trigonal Pd2AuCuSn4 (P-3m1) was studied in LDA (VWN) (remark: doubtful), where its N(E) within ~0.2 eV of EF equals 0.385 states/eV per atom.

trigonal PbHg5S6 (P3m1) was studied in hybrid DFT (HSE06), where its calculated Eg^dir equals 0.802 eV.

Within DFT (r2SCAN), monoclinic W3Mo2Ru3 (Pm) (at 20 GPa) is found to have a lattice parameter a of 5.375 angstrom, a unit-cell edge length b of 4.336 angstrom, a unit cell dimension c of 5.374 angstrom, a calculated density of 15.23 g/cc, a mean NN distance of 2.603 angstrom and a shortest W–neighbor distance in the first coordination shell of 2.574 angstrom.

Within r²SCAN+rVV10, monoclinic ZrTa2SnSe8 (P2/m) is found to have a calculated electronic band gap of 0.00 eV.

monoclinic PtAu5 (C2/m) was studied in DFT-PBEsol, where its E_form equals 0.01 eV per atom.

Within MEAM (force field), L12 PtNi3 (Pm-3m) is found to have a volume per atom of 12.0 Å^3/atom.

Within r²SCAN+D3(BJ), triclinic nitrogen (N) (P-1) (under uniaxial strain of -1.5% in the [010] direction) is found to have a calculated Eg^dir of 7.619 eV. Experimentally, N2 (Pa-3) has an optical gap of 8.5 eV (film, 6 K, VUV absorption).

tetragonal Sb2O2Te (I4/mmm) was studied in SCAN+rVV10, where its volume per atom equals 18.3 Å^3/atom.

Within rev-vdW-DF2, monoclinic LiFeI4 (P2/m) (↑↓↑↓ spin stacking of (001) planes) (remark: doubtful: a label or description may not fit the structure that was computed) is found to have a net magnetic moment μ of 0.00 μ_B/atom.

Within r²SCAN-L, trigonal Ga3Y4BN8 (P3m1) is found to have a calculated Eg^dir of 0.768 eV.

tetragonal SrCu2O2 (I4_1/amd) (biaxially strained by +0.5% in the (110) plane) was studied in DFT-PBEsol, where its volume per atom equals 14.3 Å^3/atom.

LiNaBi2Ti4O12 (Amm2) was studied in DFT (r2SCAN), where its volume per atom equals 12.5 Å^3/atom.

Within DFT-PBEsol, orthorhombic La2AsSe (Fmmm) is found to have a volume per atom of 27.9 Å^3/atom.

monoclinic titanium disulfide (TiS2) (C2/m) was studied in r²SCAN+rVV10 (remark: doubtful: it includes the strain energy of another functional's geometry), where its E_form equals -1.58 eV per atom. Experiment gives TiS2 (A (low-temperature solid), P-3m1) a formation enthalpy of -407.1 kJ/mol (298 K).

Within r²SCAN+D3(BJ), orthorhombic Sn2S2TeSe (Pmc2_1) is found to have a volume per atom of 26.5 Å^3/atom.

cubic LaHg2Cd (Fm-3m) (same cell size and shape as LaHg2Tl) was studied in DFT-PBEsol (remark: doubtful), where its N(E) within ~0.2 eV of EF equals 0.414 states/eV per atom and its ⟨vF⟩ equals 8.921 10⁵ m/s.

Within GFN1-xTB (tight binding), orthorhombic VW3Se8 (Pmm2) (biaxially strained by -1% in the (010) plane) is found to have a volume per atom of 17.7 Å^3/atom.

Within DFT (r2SCAN), tetragonal Ta8Ru3Zn (P4/mmm) (at 4 GPa) is found to have a volume change of -1.672 %.

trigonal NbPt3S8 (P-3m1) was studied in HSE06+D3(BJ) (remark: doubtful: it includes the strain energy of another functional's geometry), where its E_form equals -0.66 eV per atom.

Within DFT (r2SCAN), monoclinic Ag2HfS2Se (C2/m) (under uniaxial strain of +2% in the [010] direction) is found to have a hole effective mass (harmonic mean over directions) of 0.728 m_e, an energy difference ΔE with respect to the unstrained lattice of 1.765 meV atom⁻¹ and a uniaxial stress (tension positive) of 1.266 GPa.

Within DFT (r2SCAN), Mn4Co8SnPb3 (Pm-3m) (+0.8% uniaxial strain along [001]) is found to have a N(E) within ~0.4 eV of EF of 0.596 states/eV per atom, a degree of spin polarisation around EF of -10.59 % and a max. atomic spin moment ms of 3.587 μB.

Within PBEsol+D3, orthorhombic H5AsCl2 (Imm2) is found to have a volume per atom of 17.4 Å^3/atom.

monoclinic Ga2As2Se3Te3 (P2/m) (under uniaxial strain of -0.5% in the [010] direction) was studied in DFT-PBEsol, where its volume per atom equals 24.1 Å^3/atom.

monoclinic ZrTi3O8 (Pm) (under uniaxial strain of -1.2% in the [010] direction) was studied in DFT (r2SCAN), where its hole effective mass (harmonic mean over directions) equals 1.580 m_e, its energy difference ΔE with respect to the unstrained lattice equals 1.951 meV atom⁻¹ and its uniaxial stress (tension positive) equals -4.016 GPa.